DFT results

MACE-MPA-0 (machine-learned potential) predicts that Hf3NbO8 (I-42m, no. 121) (-1.5% strain along the [001] axis, no transverse cell relaxation) has an energy relative to the unstrained cell of 2.686 meV/atom and a uniaxial stress, positive in tension of -5.273 GPa. WC gives rutile-type RuO2 (at a pressure of 3 GPa) a density of states within about 0.2 eV of the Fermi level of 0.536 states/eV per atom. PET-OMat-S (machine-learned potential) gives CdAl2 (P-3m1, no. 164) a formation energy of 0.10 eV/atom. revPBE+D3(BJ) gives rock-salt LiCl (Fm-3m, no. 225) (at a pressure of 6 GPa) a volume of 13.9 Å³/atom. As measured, LiCl (Fm-3m) at ambient pressure has a volume of 17.00 Å³/atom (diffraction).